{"compound": "triclinic Sb2Si3S6", "space_group": "P-1", "method": "r²SCAN+rVV10", "shear modulus [GPa]": 9, "Young's modulus E [GPa]": 24}
{"compound": "SrLa5Ni2N6", "space_group": "P4/nmm", "method": "r2SCAN meta-GGA", "shear modulus [GPa]": 53, "Young's modulus E [GPa]": 137}
{"compound": "rhombohedral triberyllium dinitride (Be3N2)", "space_group": "R-3m", "method": "r2SCAN meta-GGA", "shear modulus [GPa]": 52, "Young's modulus E [GPa]": 142}
{"compound": "trigonal ScFe3MnBaO8", "space_group": "P3", "method": "r²SCAN+U", "shear modulus [GPa]": 51, "Young's modulus E [GPa]": 136}
{"compound": "MnFeCo", "space_group": "Cmcm", "method": "r2SCAN meta-GGA", "shear modulus [GPa]": 98, "Young's modulus E [GPa]": 240}
{"compound": "rhombohedral Ga4Ni3V12N4S", "space_group": "R3", "method": "r2SCAN meta-GGA", "shear modulus [GPa]": 131, "Young's modulus E [GPa]": 331}
{"compound": "rhombohedral BAsO3", "space_group": "R3", "method": "r²SCAN+rVV10", "shear modulus [GPa]": 20, "Young's modulus E [GPa]": 51}
{"compound": "tetragonal MnCo2ZnO4", "space_group": "I-42m", "method": "r²SCAN+U", "shear modulus [GPa]": 34, "Young's modulus E [GPa]": 95}
{"compound": "rhombohedral Al16Cd25Ca7As16S32", "space_group": "R3m", "method": "r²SCAN+rVV10", "shear modulus [GPa]": 21, "Young's modulus E [GPa]": 58}
{"compound": "hexagonal epsilon-niobium(III) nitride", "method": "r2SCAN meta-GGA", "shear modulus [GPa]": 76, "measured": "NbN (hexagonal epsilon, P63/mmc): shear modulus = 201 GPa (ceramic, 300 K, ultrasonic measurements)"}
{"compound": "orthorhombic BiNi4As3", "space_group": "Cmcm", "method": "r2SCAN meta-GGA", "shear modulus [GPa]": 45, "Young's modulus E [GPa]": 120}
{"compound": "triclinic Hg2NaO2", "space_group": "P-1", "method": "r2SCAN meta-GGA", "shear modulus [GPa]": 15, "Young's modulus E [GPa]": 39}
{"compound": "tetragonal NiCuCa2N2", "space_group": "P42/mnm", "method": "DFT (PBEsol)", "shear modulus [GPa]": 56, "Young's modulus E [GPa]": 142}
{"compound": "tetragonal In2TeSe2", "space_group": "I41md", "method": "r²SCAN+rVV10", "shear modulus [GPa]": 12, "Young's modulus E [GPa]": 29}
{"compound": "trigonal Mo3TiN4", "space_group": "P-3m1", "method": "r2SCAN meta-GGA", "shear modulus [GPa]": 213, "Young's modulus E [GPa]": 531}
{"compound": "KBaBi2CrTc3O12", "space_group": "R3", "method": "r2SCAN meta-GGA", "shear modulus [GPa]": 77, "Young's modulus E [GPa]": 194}